{"compound": "SnPt2S6", "space_group": "P-31m", "method": "PBE+D3(BJ)", "atomic volume [Å3/atom]": 20.2}
{"compound": "cinnabar-type CdTe", "space_group": "P3221", "measured": "CdTe (F-43m): volume 34.01 Å³/atom (diffraction)", "method": "MACE-MPA-0+D3(BJ) (machine-learned potential)", "atomic volume [Å3/atom]": 30.7}
{"compound": "orthorhombic VTiHf2N4", "space_group": "Cmmm", "system": "(001)-plane biaxial strain: +2%", "method": "SCAN", "remark": "doubtful", "magnetic moment [Bohr magnetons per atom]": 0.19}
{"compound": "tetragonal InCaRbP2", "space_group": "P-4m2", "system": "(001)-plane biaxial strain: -2.4%", "method": "PBE", "elastic strain energy [meV per atom]": 7.947, "average of the two in-plane principal stresses (tension taken as positive) [GPa]": -1.559}
{"compound": "orthorhombic NaGe2N3", "space_group": "Cmc2_1", "method": "MACE-MPA-0 (machine-learned potential)", "atomic volume [Å3/atom]": 12.6}
{"compound": "tetragonal ZrHfSe4", "space_group": "I-4m2", "method": "PBE", "lowest zone-centre optic mode frequency (negative when imaginary) [1/cm]": -26.23}
{"compound": "TiSnSe4", "system": "sheet", "method": "r2SCAN", "N(E) within ~0.2 eV of EF [states/eV per atom]": 0.188}
{"compound": "hexagonal Pt2Si (diplatinum silicide)", "space_group": "P6_3/mmc", "system": "at 12 GPa", "method": "LAK", "N(E) within ~0.2 eV of EF [states/eV per atom]": 0.370}
{"compound": "trigonal PbSi3C4", "space_group": "P3m1", "system": "uniaxially strained by -0.75% along [11-20]", "method": "PBEsol", "atomic volume [Å3/atom]": 12.0}
{"compound": "Fe2PdPt3Ni2", "space_group": "Pmmm", "method": "PBEsol", "magnetic moment [Bohr magnetons per atom]": 1.19}
{"compound": "rhombohedral InAuNI", "space_group": "R3m", "method": "r2SCAN+D3(BJ)", "mass density [g/cm^3]": 8.789, "average nearest-neighbor distance [Å]": 2.513, "lattice parameter along the a axis [Å]": 3.727, "lattice parameter c [Å]": 21.32, "mean distance d_avg of the 3 nearest atoms from the In site [Å]": 2.152}
{"compound": "monoclinic InScN2", "space_group": "C2/m", "system": "(001)-plane biaxial strain: +4.5%", "method": "r2SCAN", "CBM effective mass [mₑ]": 0.17}
{"compound": "trigonal MoW2S6", "space_group": "P3m1", "system": "(0001)-plane biaxial strain: -1.5%", "method": "PET-MAD-S 1.6+D3(BJ) (machine-learned potential)", "lowest zone-centre optic mode frequency (negative when imaginary) [1/cm]": 18.34}
{"compound": "cubic IrSb3 (iridium triantimonide)", "space_group": "Im-3", "measured": "volume 24.76 Å³/atom (diffraction)", "method": "PET-MAD-S 1.6 (machine-learned potential)", "atomic volume [Å3/atom]": 25.3}
{"compound": "Te", "space_group": "Pm-3m", "measured": "Te (P3221): volume 33.77 Å³/atom (diffraction)", "method": "PET-OMat-S (machine-learned potential)", "atomic volume [Å3/atom]": 32.9}
{"compound": "monoclinic WGeSiS6", "space_group": "P2", "method": "PBE", "formation enthalpy [eV atom⁻¹]": -0.20}
{"compound": "WMo3", "space_group": "C2/m", "method": "r2SCAN", "atomic volume [Å3/atom]": 15.8}
{"compound": "tetragonal VHfN2", "space_group": "P4/mmm", "system": "using the HfNbN2 cell parameters", "method": "PBEsol", "average nearest-neighbor distance [Å]": 2.217, "mean distance d_avg of the 6 nearest atoms from the V site [Å]": 2.218}
{"compound": "NaSnClBr2", "space_group": "P4/mmm", "method": "PET-MAD-S 1.6 (machine-learned potential)", "formation enthalpy [eV atom⁻¹]": -1.17}
{"compound": "monoclinic Nb2SnNiO8", "space_group": "C2/m", "system": "using the NiSnV2O8 cell parameters", "method": "LDA", "largest atomic spin magnetic moment [Bohr magnetons]": 1.471}
{"compound": "rhombohedral InGaZnO4 (indium gallium zinc oxide)", "space_group": "R3m", "method": "LDA", "atomic volume [Å3/atom]": 11.4}
{"compound": "zincblende indium monoantimonide", "method": "r2SCAN", "total energy with respect to the NaCl-type structure [meV per atom]": -199.0}
{"compound": "monoclinic Mo2W2SSe7", "space_group": "Pm", "system": "+4.5% biaxial (001) strain at constant perpendicular cell length", "method": "r2SCAN+rVV10", "hole eff. mass (directional harmonic avg.) [mₑ]": 0.727}
{"compound": "rhombohedral WVCP", "space_group": "R3m", "method": "PET-OMAD-S (machine-learned potential)", "remark": "without LO-TO splitting", "top zone-centre optical mode [1/cm]": 712}